Calculated properties

rev-vdW-DF2 predicts that lead(II) carbonate (Pmmn) has an optical transition energy (median) of 6.765 eV.
GGA-PBEsol predicts that wolfram has a V/N of 15.7 Å³ per atom. In experiments on it, the volume is 15.85 Å³/atom (diffraction).
SOGGA predicts that lithium nitridoferrate(II) (Immm) (remark: doubtful: this method may have relaxed the cell to another structure than the given one) has an electronic DOS in a window of about ±0.2 eV centered on the Fermi energy of 0.506 states/eV per atom, a spin polarisation of the electronic states near the Fermi level of 4.29 % and a largest single-site spin moment (m_max) of 1.394 Bohr magnetons.
PBEsol+DMFT predicts that Zr₄NbGa₃ (I4/mmm) has a largest lasting magnetic moment of any d shell in the paramagnetic regime of 0.000 Bohr magnetons, a largest instantaneous d-shell magnetic moment of 1.660 Bohr magnetons and a quasiparticle mass enhancement factor m*/mb of 1.010.
mBEEF predicts that FeCo4Pt (P6/mmm) (remark: doubtful: it includes the strain energy of another functional's geometry) has a formation energy from the elements of -0.13 eV/atom.
LDA gives VFe₃ (Pm3̄m) (remark: doubtful: it includes the strain energy of another functional's geometry) a formation energy from the elements of 0.01 eV/atom.
HSE gives BaIn6Sn2 (P4/mmm) a lowest zone-center optical phonon frequency (negative if imaginary) of 19.40 1/cm.
HSE predicts that zircon (ZrSiO₄) (+1% biaxial strain in the (110) plane) has a cell length a of 6.610 Å, a unit cell dimension c of 6.032 Å, a density ρ of 4.620 g/cm^3, an average distance from each atom to its closest neighbor of 1.712 Å, a shortest bond length from O to its first coordination sphere of 1.627 Å and a maximum first-shell O–neighbour separation r_max of 1.627 Å. When unstrained ZrSiO4 (zircon, I41/amd) is measured, a = 6.604, c = 6.006 Å (natural, annealed 1 h at 1100 C in borate flux, X-ray powder diffraction) and the density is 4.68 g/cm³ (298 K, approximate).
HSE predicts that Cr₂FeGaN (P4/mmm) (remark: doubtful) has a formation energy from the elements of -0.17 eV/atom.
GGA-PBEsol gives Au₂CuIn (Fm3̄m) a V/N of 16.6 Å³ per atom.
SevenNet-0 (machine-learned potential) gives ErCuO3 (R-3c) (remark: not the ground state) a formation energy from the elements of -2.00 eV/atom.
PET-OMat-S (machine-learned potential) predicts that Cs₃NbSe₂Te₂ (Fmm2) (remark: without LO-TO splitting) has a top zone-centre optical mode of 313 1/cm.
r²SCAN gives NiGeO3 (R32) (R32 order with 88% unlike pairs) (remark: not the ground state) a magnetic moment of 0.40 μB per atom.
r²SCAN predicts that Sc₄BSb₂ (I4/mmm) (-3% biaxial strain in the (100) plane, other dimensions held) has an average distance from each atom to its closest neighbor of 2.428 Å, a shortest bond length from B to its first coordination sphere of 2.211 Å and a maximum first-shell B–neighbour separation r_max of 2.301 Å.
rev-vdW-DF2 predicts that Ga₂AlN₂P (P6₃mc) (-4.5% uniaxial strain along [1-100]) has a V/N of 13.9 Å³ per atom.
MS-PBEl predicts that Rh₂Pt₇ (P3̄1m) (remark: doubtful: it includes the strain energy of another functional's geometry) has a formation energy from the elements of -0.01 eV/atom.
r²SCAN predicts that Pd3InSn2 (P63/mmc) has a formation energy from the elements of -0.44 eV/atom.
r²SCAN gives Zr₃TiCo₄Ge₄ (Pm) a cell length a of 6.471 Å, a b of 3.891 Å, a unit cell dimension c of 7.112 Å, a density ρ of 7.862 g/cm^3, an average distance from each atom to its closest neighbor of 2.478 Å and a β angle of the conventional unit cell of 90.11 degrees.
AM05 gives stannite copper cadmium tin sulphide (I4̄2m) (-0.5% uniaxial strain along [110]) a strain energy Es of 0.139 meV atom⁻¹ and a tension-positive uniaxial stress of -0.410 GPa.
r²SCAN predicts that CaTcF6 (R-3) (remark: doubtful: the average over energy may be far from the value at the Fermi level itself, and can even change the other way) has an electronic DOS in a window of about ±0.2 eV centered on the Fermi energy of 1.922 states/eV per atom.
GGA-PBEsol gives Li₅HF₄ (R3̄m) a directionally averaged hole effective mass (harmonic mean) of 1.480 m0.
r²SCAN predicts that PdAgCuO₄ (Imma) (-1% biaxial strain in the (001) plane) has a cell length a of 5.552 Å, a b of 6.115 Å, a unit cell dimension c of 9.693 Å, a density ρ of 6.899 g/cm^3, an average distance from each atom to its closest neighbor of 1.987 Å and a shortest bond length from Cu to its first coordination sphere of 1.910 Å.
PET-OMat-S (machine-learned potential) predicts that Ta₅Cr₄Ni (P4/mmm) has a compression modulus of 210 GPa.
HSE gives Zr₃AlO (Cmcm) (+1% biaxial strain in the (001) plane) an electronic DOS in a window of about ±0.2 eV centered on the Fermi energy of 0.412 states/eV per atom, a strain energy Es of 2.722 meV atom⁻¹ and a direction-averaged in-plane stress σip (positive for tension) of 2.537 GPa.
GGA-PBEsol predicts that MoRu₅ (Cmmm) (-2% biaxial strain in the (001) plane) has an electronic DOS in a window of about ±0.2 eV centered on the Fermi energy of 1.039 states/eV per atom, a strain energy Es of 17.23 meV atom⁻¹ and a direction-averaged in-plane stress σip (positive for tension) of -10.05 GPa.
HSE gives ZrNbZn6 (Amm2) a calculated energy gap of 0.00 eV.
OFR2 predicts that Fe₃Ir₄Si (I4/mmm) has a magnetic moment of 0.00 μB per atom.
r²SCAN predicts that TiTa₂Nb₆ (P3̄1m) (on the lattice of TiTa2Mo6) has an electronic DOS in a window of about ±0.2 eV centered on the Fermi energy of 1.171 states/eV per atom.
r²SCAN gives Cd₄S₂SeTe (P4̄m2) a V/N of 28.6 Å³ per atom.
r²SCAN gives ZnN₆ (C2) (at 6 GPa) a density ρ of 3.127 g/cm^3, an average distance from each atom to its closest neighbor of 1.276 Å, a shortest bond length from Zn to its first coordination sphere of 1.932 Å, a maximum first-shell Zn–neighbour separation r_max of 2.063 Å and a relative volume change of -18.71 %.
BEEF-vdW predicts that Y₂Cu₂Ga (Cmmm) has an electronic DOS in a window of about ±0.2 eV centered on the Fermi energy of 0.729 states/eV per atom.
GGA-PBEsol predicts that MnHgF₂ (C2/m) (+3% biaxial strain in the (001) plane, other dimensions held) (remark: doubtful) has a strain energy Es of 9.318 meV atom⁻¹.